Task: estimate the BEEF-vdW result for VZr₂S₆ [P3̄1m].
Answer: mean atomic volume 22.9 Å³/atom

Task: estimate the r2SCAN+D3(BJ)-ATM result for Ba2LaNbO6 [I4/m].
Answer: εs 48.9
Experiment gives Ba2LaNbO6 (C2/m) a static permittivity of 45 (Hakki-Coleman resonator).

Q: What does PBEsol give for InCdBiCl₆ [P312]?
A: The bulk modulus K is 17 GPa.

Task: estimate the AK13 result for AgSbF₆ (silver hexafluoroantimonate(V)) [R3̄] (at a pressure of 3 GPa).
Answer: mean electronic dielectric constant ε∞ 2.260 and n_avg (long-wavelength limit, mean over directions) 1.503

Task: estimate the PBEsol result for ZnSiO3 [Amm2] (remark: doubtful).
Answer: mh* (harmonic average over directions) 1.804 m_e

Q: What does PET-OMAD-S (machine-learned potential) give for Zr₃As₄ [I4̄3d]?
A: The bulk modulus K is 122 GPa.

Task: estimate the HSE12s result for CuInSe₂ (copper indium selenide) [I4̄2m].
Answer: calculated band gap 2.23 eV
Measurements on CuInSe2 (chalcopyrite, I-42d) find a band gap of 1.01 eV (300 K).

Task: estimate the r2SCAN result for Na₃TeF [Pm3̄m] (ε_[111] = +1.2%, uniaxial).
Answer: a-axis lattice constant 4.679 angstrom, theoretical density 3.496 g/cc, average nearest-neighbor distance 2.530 angstrom, distance from fluorine to the closest atom in its first coordination shell 2.339 angstrom, maximum first-shell F–neighbour separation r_max 2.339 angstrom and average transverse strain -0.250 %
As measured, unstrained Na3TeF (Pm-3m) has a = 4.703 Å (powder, X-ray diffraction).

Q: What does r2SCAN give for Sc3InN4 [I4/mmm] (at 3 GPa)?
A: The a-axis lattice constant is 4.526 angstrom, the c-axis length is 9.079 angstrom, the theoretical density is 5.460 g/cc, the average nearest-neighbor distance is 2.237 angstrom, the distance from scandium to the closest atom in its first coordination shell is 2.193 angstrom and the maximum first-shell Sc–neighbour separation r_max is 2.270 angstrom.

Q: What does r2SCAN+D3(BJ) give for In₂Si₂Te₃S₃ [Cm]?
A: The mh* (harmonic average over directions) is 0.560 m_e, the highest Γ-point phonon frequency of the simulation cell is 538.7 cm⁻¹ and the ΔH_mix relative to InSiTe₃ (P3̄1m) and InSiS₃ (P3̄1m) is 21.80 meV per atom.

Task: estimate the r2SCAN+D3(BJ) result for GeAsSe [Pnna] (+1.5% biaxial strain in the (001) plane).
Answer: maximum first-shell Se–neighbour separation r_max 2.385 angstrom and ε⊥ (normal to the (001) plane) -1.439 %

Q: What does r2SCAN+D4 give for RbK₄CuO₂Te [P4/mmm]?
A: The lowest zone-center optical phonon frequency (negative if imaginary) is 64.99 cm⁻¹, the mean electronic dielectric constant ε∞ is 3.221 and the n_avg (long-wavelength limit, mean over directions) is 1.795.

Q: What does PBEsol give for K2NaH2F [Cmcm]?
A: The mh* (harmonic average over directions) is 2.767 m_e, the Hill shear modulus is 15.02 GPa, the aggregate Young's modulus Y (VRH) is 36.87 GPa, the highest Γ-point phonon frequency of the simulation cell is 821.4 cm⁻¹, the ΔH_mix relative to K₃H₂F (I4/mmm) and Na₃H₂F (I4/mmm) is 25.04 meV per atom and the Hill-averaged Poisson ratio is 0.227.

Task: estimate the r2SCAN result for Sc₃S₄ [I4/mmm] (+1.6% biaxial strain parallel to (100)).
Answer: electronic DOS in a window of about ±0.2 eV centered on the Fermi energy 0.284 states/eV per atom, elastic strain energy 6.657 meV per atom and mean in-plane stress σ∥ (positive = tensile) 3.221 GPa

Q: What does PBE0 give for Ba3V2O8 [R-3m] (+1.5% uniaxial strain along [1-100])?
A: The calculated direct gap Eg,dir is 6.311 eV.
When unstrained Ba3V2O8 (R-3m) is measured, the band gap is 3.8 eV (powder, diffuse reflectance).

Q: What does LDA give for Ta₂Co [I4/mcm] (-3% biaxial strain parallel to (001))?
A: The mean atomic volume is 14.2 Å³/atom.
Experimentally, unstrained Ta2Co (I4/mcm) has a volume of 15.49 Å³/atom (diffraction).